crystal; symmetry; case; theory; theoretical band gap Eg [eV]; experimental value
FeWP2; P63/mmc, #194; -; PBEsol+SOC; 0.00; -
ordered Cd0.5Hg0.5Se; P4/mmm, #123; 1/1 superlattice; TM; 0.00; -
ε-Ag3Sn; Pmmn; -; DFT-HSE06; 0.00; band gap 0 eV (a metal, no gap)
Ge4N4SO; Cm, #8; -; DFT-HSE06; 4.15; -
A15 triniobium aluminide; -; -; DFT-HSE06; 0.00; band gap 0 eV (a metal, no gap)
Zr3CuAuIn; P4/mmm, #123; 1/1 superlattice; AM05; 0.00; -
K6OSe2; P-3m1; -; DFT-r2SCAN; 2.11; -
Y2CuAgO4; P-6m2, #187; 1/1 superlattice; BEEF-vdW; 2.04; -
LaAuInGa2; Imm2, #44; -; DFT-PBEsol; 0.00; -
Sr2Au3Al4As; P-4m2, #115; -; DFT (LDA); 0.00; -
Cu2Al3; P-3m1, #164; -; DFT (LDA); 0.00; -
ordered Hf0.5Zr0.5NiSi2; P4mm, #99; -; HSE12; 0.00; -
HgGeBiSb; I212121, #24; 1/1 superlattice; DFT-r2SCAN; 0.00; -
ordered CaRhSi0.5Ge0.5N; P21/m, #11; 2/2 superlattice; DFT-HSE06; 0.00; -
NiPdAl; P4/nbm; 2 + 2 superlattice; DFT-HSE06; 0.00; -
In2S; R-3m; -; HISS; 0.00; -
Ag2AsPSe2; P21/m, #11; 1/1 superlattice; DFT-HSE06; 0.00; -
Zr4CuAs; P4/mcc; -; DFT-PBEsol; 0.00; -
BaInSnH; P3m1, #156; -; TASK; 0.84; -
GeZrO3; R3m; -; DFT-HSE06; 4.72; -
SrZnIn2Sn; I4mm, #107; -; DFT (LDA); 0.00; -
ZrSeHI; -; isolated sheet, bilayer, 180° twist, Se on top of H; HSE06+D3; 0.93; -
VCrW6; Pmmm, #47; 1/1 superlattice; DFT-r2SCAN; 0.00; -
ordered Cs0.5K0.5BaSb; P-3m1, #164; 1/1 superlattice; DFT-HSE06; 0.87; -
VPdIr4; C2/m, #12; -; DFT-HSE06; 0.00; -
scheelite-type barium molybdate(VI); -; -; DFT (LDA); 4.05; optical gap 4.47 eV (scheelite, powder, ball-milled 30 min at 850 rpm, crystallite size 27 nm, UV-Vis absorption)
CoNiGa2; P4/mmm; 2 + 2 superlattice; DFT-HSE06; 0.00; -
Mg4Ru2CuAg; P4/mmm, #123; 3/3 superlattice; rMS-RPBEl; 0.00; -
CuInSeS; P-4, #81; 2/2 superlattice; DFT-r2SCAN; 0.23; CuInSeS (I-42d): band gap 1.25 eV (powder, diffuse reflectance)
Mg2C (magnesium methanide); Fm-3m, #225; -; DFT-HSE06; 1.45; -
RhAuIn4; P4/mmm, #123; -; r2SCAN+SOC; 0.00; -
SrYO2I; I4mm; -; DD-r2SCANH; 5.05; -